Calculated properties

Task: estimate the vdW-DF-cx result for C₁₀H₆S₂ (space group P1̄) (pressurized to 1.5 GPa).
Answer: computed bandgap energy 2.33 eV

Task: estimate the SCAN result for C₂₀H₁₇ClN₂O₄ (space group P1) (pressurized to 2 GPa).
Answer: computed bandgap energy 3.42 eV

Task: estimate the r²SCAN+D3(BJ) result for C₂N₂Te₂ (space group P2₁2₁2₁) (pressurized to 4 GPa).
Answer: computed bandgap energy 2.00 eV

Measurements on PbSnO3 (Fd-3m) at ambient pressure find a band gap of 2.8 eV (powder, UV-vis diffuse reflectance).
Task: estimate the DFT-PBEsol result for PbSnO₃ (space group R3̄c) (pressurized to 6 GPa).
Answer: computed bandgap energy 1.89 eV

Task: estimate the PBEsol+DMFT result for HfV₂SnS₈ (space group P2/m).
Answer: computed bandgap energy 0.00 eV

Task: estimate the HSE06@PBE result for ZnAlInS₂Te₂ (space group C2).
Answer: computed bandgap energy 1.72 eV

Task: estimate the hybrid DFT (HSE06) result for ordered BaNa₂SnSe₀.₅S₂.₅Te (space group Cm).
Answer: computed bandgap energy 2.88 eV

Task: estimate the PBE0 result for Ga3In4BN8 (space group P3m1).
Answer: computed bandgap energy 1.89 eV

Task: estimate the hybrid DFT (HSE06) result for PbBi2S4 (space group Cmcm).
Answer: computed bandgap energy 1.46 eV

Task: estimate the hybrid DFT (HSE06) result for La₃Y₃P₂As₄ (space group C2) (+3% [010] uniaxial strain).
Answer: computed bandgap energy 0.00 eV

Q: What does RS-DDH give for Mg₂ZrPbO₆ (space group R3) ((0001) in-plane biaxial strain of +2%)?
A: The computed bandgap energy is 4.13 eV.

Q: What does hybrid DFT (HSE06) give for LiNbIrAl (space group F4̄3m)?
A: The computed bandgap energy is 0.67 eV.

Q: What does SOGGA give for CCl3F3Si (space group C2/m) (+2.4% uniaxial strain along [100], other dimensions held)?
A: The computed bandgap energy is 6.26 eV.

Q: What does M08-SO give for Ba2HfZrF12 (space group C222) (+1.5% biaxial strain in the (100) plane)?
A: The computed bandgap energy is 12.24 eV.

Experiment gives unstrained Nb3B4 (Immm) a band gap of 0 eV (metallic, no gap).
Q: What does PBEsol+DMFT give for Nb₃B₄ (space group Immm) (+1.2% [100] uniaxial strain)?
A: The computed bandgap energy is 0.00 eV.

Task: estimate the hybrid DFT (HSE06) result for ZrTi5AlAs2 (space group Amm2).
Answer: computed bandgap energy 0.00 eV

Task: estimate the DFT (r2SCAN) result for La2NiCdO6 (space group R-3) (on the lattice of La2NiZnO6).
Answer: computed bandgap energy 1.60 eV

Task: estimate the PBE0 result for AgHg₂InSe₄ (space group C2).
Answer: computed bandgap energy 0.99 eV

Q: What does DFT (r2SCAN) give for MoPtAgAl (space group F4̄3m)?
A: The computed bandgap energy is 0.00 eV.

Task: estimate the HSE03 result for HfNbS₄ (space group P3̄m1).
Answer: computed bandgap energy 0.00 eV

Q: What does rVV10 give for CB4Cl6O (space group R3m) (+4.5% shear strain between [0001] and [11-20])?
A: The computed bandgap energy is 3.90 eV.

As measured, unstrained CdCu2GeSe4 (α, stannite type, I-42m) has a band gap of 1.2 eV.
Q: What does optB88-vdW give for kesterite CdCu2GeSe4 (space group I-4) (on the lattice of MgCu2GeSe4) (remark: doubtful: the gap is so narrow that the bands may be crossed or inverted)?
A: The computed bandgap energy is 0.09 eV.

Task: estimate the hybrid DFT (HSE06) result for ordered Pb₃Cd₂Se₂Te₀.₅S₂.₅ (space group Pm) (ε = -4.5% along [100], all other strain components zero).
Answer: computed bandgap energy 0.69 eV

Task: estimate the hybrid DFT (HSE06) result for UAuAs₂ (space group P4/nmm).
Answer: computed bandgap energy 0.00 eV

Q: What does hybrid DFT (HSE06) give for ordered Hg₀.₅Zn₀.₅S₀.₇₅Te₀.₂₅ (space group R3m) (keeping the Cd₂Zn₂S₃Te lattice)?
A: The computed bandgap energy is 0.00 eV.

Experimentally, HgI (I4/mmm) has a band gap of 2.37 eV (at 300 K, by optical absorption, on a single crystal).
Task: estimate the HSE06+D3(BJ) result for HgI (space group F4̄3m) (pressurized to 0.5 GPa).
Answer: computed bandgap energy 0.00 eV

Task: estimate the DFT-PBEsol result for La3CuHfS7 (space group P63).
Answer: computed bandgap energy 1.77 eV

Q: What does DFT (r2SCAN) give for ZrMn₂P₂ (space group I4/mmm)?
A: The computed bandgap energy is 0.00 eV.

Q: What does revPBE0 give for Gd2CN2O2 (space group P-3m1)?
A: The computed bandgap energy is 5.90 eV.

Task: estimate the HSE06+D3(BJ) result for LaHBrI (space group P3̄m1) (keeping the YHBrI lattice).
Answer: computed bandgap energy 3.68 eV

Q: What does hybrid DFT (HSE06) give for LuZn2 (space group P6/mmm)?
A: The computed bandgap energy is 0.00 eV.

Task: estimate the hybrid DFT (HSE06) result for Sc4Bi2SeS (space group I-4m2) (on the lattice of In4Bi2SeS).
Answer: computed bandgap energy 0.00 eV